Crystal  Symmetry  System  Functional  Remark  Result  expt.
cubic gallium arsenide  -  As(Ga)-V(Ga) associate, 0 charge state, S = 1/2, symmetry close to C1  DD-PBE0 on HSE06 geometries  probably depends on the cell's size  total net spin on arsenic atoms 0.85 electrons; total net spin on gallium atoms 0.15 electrons  -
initially bare Nb(110), after adsorbing 19.6 S per nm²  -  removal of one surface atom as NbS(g), 0.92 nm² cell  RPBE//r²SCAN+rVV10  not checked against measurements; a rebuilt layer, which a real surface needn't reach; an upper bound  lowest removal energy found among the sites, with any ligands supplied by the surface 3.20 eV  -
amorphous In-Ga-Zn oxide (In:Ga:Zn = 1:2:1)  -  Ga atom (bonded to 4 O; 3.96 Å from the defect) at an O vacancy (charge +2; the missing O was bonded to 2 Ga and 1 Zn; nearest metals Ga at 1.9 Å, Zn at 2.3 Å, Ga at 2.6 Å, Zn at 3.2 Å and Zn at 3.2 Å)  LAK on r²SCAN geometries  such values missed their lab check; a learned potential made the glass  ⁷¹Ga QCC (C_Q) -19.8 MHz  -
cubic scandia  -  Ru(Sc), Wyckoff site 8a, coordination number 6 with O ligands, mean distance 2.12 Å, each chemical potential equal to the energy per atom of the pure element  rev-vdW-DF2 with HSE06 band edges  not checked against measurements  midgap formation energy 7.87 eV; equilibrium charge state for a mid-gap Fermi level 0.00 e  -
HfZrO4  P21  interstitial Pt, an ordered alloy, with the pure elements as reservoirs  rev-vdW-DF2 with HSE06 band edges  a lower state may be missing; not checked against measurements  midgap formation energy 6.25 eV; equilibrium charge state for a mid-gap Fermi level 0.00 e  -
Al(Me-amd)(C2H5)2 adsorbed on Al/Cu-terminated η2-CuAl(001) (axes b < c < a)  -  Me-amd: N,N'-dimethylacetamidinate  detailed balance with unit sticking on optB88-vdW//rev-vdW-DF2  the same calculation in rev-vdW-DF2 missed its lab check on binding energies  log10 of the thermal desorption rate constant k_des in s⁻¹ at 200 °C 0.1; log10 of the thermal desorption rate constant k_des in s⁻¹ at 300 °C 3.9; log10 of the thermal desorption rate constant k_des in s⁻¹ at 400 °C 6.6  -
protolysis reaction RhCl3(g) + CH3C(O)OH(g) → Rh(CH3C(O)O)Cl2(g) + HCl(g)  -  -  ωB97M-V//ωB97X-D3(BJ)  this method missed its lab check on activation energies; the saddle lies below the separated products; a ground state's spin is unsure  activation enthalpy ΔH‡ at 298 K for the singlet pathway from isolated reactants -37.8 kJ mol⁻¹  -
hydroxylated (-111)-oriented monoclinic HfO2 surface with 2.3 × 10¹⁴ terminal and 2.3 × 10¹⁴ bridging OH per cm²  -  band of the antisymmetric Hf-O stretch of O bonded to three Hf and Mo (mixed with the symmetric Mo-F stretch of F bonded to Hf and Mo; the 2nd highest in wavenumber of 3 such; one mode per cell) at the reacting site after the step O-MoF5* + H2O → O-MoF4(OH)* + HF (earlier: MoF6 binds at O-H and loses F as HF), in-plane cell area of 1.3 nm²  PBEsol  other bonds also changed, which the equation doesn't show; the product may have lower forms  mean length of the bonds involved in the stretch 2.260 angstrom  -
bare (111)-oriented palladium surface  -  surface Pd atom (bonded to 9 Pd, and to Cl of the adsorbate; level with the adsorbate-free surface's top heavy atom; one of 3 alike) beside reacted ClF3 (split into Cl (on Pd) and 3 × F (on Pd)), θ = 0.95 nm⁻²  r²SCAN ΔSCF on r²SCAN+rVV10 geometries  its lab check passed, but had no case like this; other products may be lower  Pd 3d5/2 binding energy (referenced to the Fermi level, calibrated to one measured line) 334.99 eV; Pd 3d5/2 binding energy shift relative to the substrate peak -0.09 eV; initial-state part of BE(Pd 3d5/2) − BE(substrate Pd 3d5/2) -0.14 eV; final-state (screening) contribution to the Pd 3d5/2 binding energy shift from the substrate line 0.05 eV  -
amorphous SiO2 with 4.1 OH groups/nm²  -  Zn atom (bonded to 2 O of the surface) of the adsorbed product of the step O-H* + O-Zn(OH)* → (O)2Zn* + H2O (earlier: ZnMe2 binds at O-H and loses Me as CH4, then H2O replaces the grafted group's Me with OH, releasing CH4), θ = 0.69 nm⁻²  r²SCAN+rVV10  one small patch, and a learned potential made the glass; the surface is metastable, as it has a lower form; the product may have lower forms  shortest Zn–O bond length to the surface 1.80 angstrom; longest Zn–O bond length to the surface 1.82 angstrom; height above the topmost non-hydrogen atom of the adsorbate-free surface -0.5 angstrom  -
shorted capacitor of tetragonal (P4mm) PbTiO3 (001) between Ru(0001) electrodes  -  11 cation planes thick, ending in TiO2, hcp Ru strained to fit the film, abrupt single-domain model  TASK on r²SCAN+rVV10 geometries  not checked against measurements; a band edge is near the Fermi level in r2SCAN+rVV10, so carriers may spill into the film  out-of-plane electric field E_film (negative if opposed to the polarization P) -1.2 MV/cm  -
reaction of HF in water that breaks the Si-O bond of Si(CH2Cl)(CH3)2-OSiH3 (cluster model of a silylated oxide or low-k film)  -  3 extra explicit H2O, [etchant] = 1 M, associative pathway  ωB97M-V/SMD//B3LYP-D4  this method missed its lab check  free energy of activation ΔG_act (25 °C, max. rise from reactants or any prior minimum) 99.8 kJ mol⁻¹; log10 k (Eyring, per bond, k in s⁻¹, 25 °C, 1 M etchant) -4.7; decimal logarithm of the second-order Eyring rate coefficient per bond in dm³ mol⁻¹ s⁻¹ at 25 °C and infinite dilution -4.7  -
the reaction Ru(PhEt)(chd)* → Ru(cyclo[CH2CHCHCHCHCH])(PhEt)* + H* on Ru(10-15) precovered with 5.9 O per nm²  -  1.69 nm² cell, PhEt: ethylbenzene, chd: 1,3-cyclohexadiene  harmonic transition-state theory on optB88-vdW//rev-vdW-DF2  the same calculation in rev-vdW-DF2 missed its lab check on clean surfaces' barriers; a bond is so stretched that an adsorbate may be little more than its pieces; the layer rearranges into a higher form than its reference, and a lower one may exist; the search may have missed a lower arrangement of the layer; may be too fast, as any rise to the separated fragments isn't counted  log10 kf(200 °C) in s⁻¹ 12.1; log10 kf(300 °C) in s⁻¹ 12.2; log10 kf(400 °C) in s⁻¹ 12.3  -
Ta4N5  I4/m  -  r2SCAN  -  cell parameter a 6.871 angstrom; c 4.273 angstrom  a = 6.835, c = 4.272 Å
a single Fe adatom on Hf(0001)  -  -  r²SCAN+rVV10  this method missed its lab check on barriers; the search for paths was incomplete; the adatom is metastable, as it's lower once it enters or rearranges the surface; functionals disagree on its spin; the slab's magnetism may be an artefact  hopping barrier along the easiest diffusion direction 0.083 eV  -
gaseous AlMeCl  -  name: chloro(methyl)aluminium  binary-encounter-Bethe (BEB) theory on G0W0 levels//ωB97X-D3(BJ)  this method missed its lab check  peak electron-impact TICS 10.2 Å²  -
H-passivated Si0.5Ge0.5(100)-2×1 surface with one H atom per dimer atom  -  band of the N-C stretch of CH2 bonded to C and N (mixed with the N-C stretch of CH3 bonded to N; the higher in wavenumber of 2 such; 3 modes per cell) at the reacting site after the step Si-H* + Hf(NEtMe)4 → Si-Hf(NEtMe)3* + HNEtMe, in-plane cell area of 1.2 nm²  r²SCAN+rVV10  one random arrangement of the alloy; the product may have lower forms  intensity-weighted centroid of the harmonic frequencies 1181 1/cm  -
NiSi2 (fluorite, C1), Σ11 (113)[1-10] symmetric tilt GB, Ru on Ni site  -  one solute per 0.72 nm² of boundary area  PBEsol  not checked against measurements; the cut leaves faces that lie above the crystal's plain ones  change in Griffith work of interfacial separation per solute atom (Rice-Wang, negative if embrittling), solute kept at the site where cleavage finds it 0.90 eV  -
gaseous AsH(OiPr)2⁺  -  doublet, cation of: diisopropoxyarsine  ωB97X-D3(BJ)  -  zero point energy (ZPE) 5.611 eV  -
wurtzite gallium nitride  -  Be(Ga)-Mn(Ga) associate, energetically preferred configuration in each charge state  DD-r²SCAN  not checked against measurements  relaxation volume of the defect with charge +1, electron chemical potential at the VBM -6.9 Å3; V_rel (q = +1, EF = CBM) -0.9 Å3; formation energy shift per percent of tensile biaxial (001) strain, q = +1, at EF = EV 168 meV/%; dE_f/dε for uniaxial stress ∥ [100] (ε > 0 in tension, q = +1, EF = E_VBM, min. over orientations) 50 meV/%; formation energy change per unit tensile strain under [100] uniaxial stress, highest value over orientations, q = +1, EF at the valence band maximum 60 meV/%  -
zinc blende gallium phosphide  -  V(P)-H(i) associate, charge -1, spin 1/2, about Cs symmetry, nucleus: H with 1 Ga at 1.59 Å, part of the defect, 2.29 Å from the atom with the most spin  PBEsol on HSE06 geometries  -  ¹H isotropic hyperfine coupling constant -7.91 MHz; ¹H anisotropic hyperfine constant b (A∥ = a + 2b) 6.83 MHz; spin-up minus spin-down electron count in the atom's Voronoi cell 0.081 electrons  -
zinc telluride  #216  Co(Zn), energetically preferred configuration in each charge state  HSE06  not checked against measurements  change in defect formation energy at -1.5% volumetric strain under hydrostatic deformation, charge state 0 -7 meV; change in defect formation energy at +1.5% volumetric strain under hydrostatic deformation, charge state 0 6 meV; formation energy relative to the unstrained crystal at -2% biaxial strain in the (001) plane, most stable orientation, defect charge 0 -10 meV; formation energy relative to the unstrained crystal at +2% biaxial strain in the (001) plane, most stable orientation, defect charge 0 6 meV; strain-induced shift in formation energy for the lowest-energy defect orientation, uniaxial stress along [110], -1% strain, q = 0 -2 meV; strain-induced shift in formation energy for the lowest-energy defect orientation, uniaxial stress along [110], +1% strain, q = 0 2 meV  -
hydroxyl-covered wurtzite-type ZnO(0001) bearing 5.6 bridge-bonded OH groups per square nanometer  -  surface Zn atom (bonded to 4 O; 1.3 Å below the adsorbate-free surface's top heavy atom) beside intact adsorbed HCOOH, θ = 0.92 nm⁻²  HSE06 ΔSCF on r²SCAN+rVV10 geometries  the slab has an unscreened polarization field; the slab's own field lowers the top's lines by roughly 0.2 eV against the substrate's; at best metastable, as a reacted form is lower; a bond of the surface opens  Zn 2p3/2 binding energy shift relative to the substrate peak 0.79 eV  -
ferroelectric orthorhombic (Pca2_1) ZrO2(111) sandwiched between short-circuited Au(111) electrodes  -  6 cation monolayers, single-domain state, abrupt contacts to face-centred cubic Au strained onto the film, P defined relative to centrosymmetric cubic fluorite  TASK on r²SCAN+rVV10 geometries  the same calculation in r2SCAN+rVV10 missed its lab check; the electrode is strained by up to 6.8%; an electrode reconstructed; includes any change in the interface's bonding  n-type SBH difference between polarization states (away from minus toward the electrode) 0.40 eV  -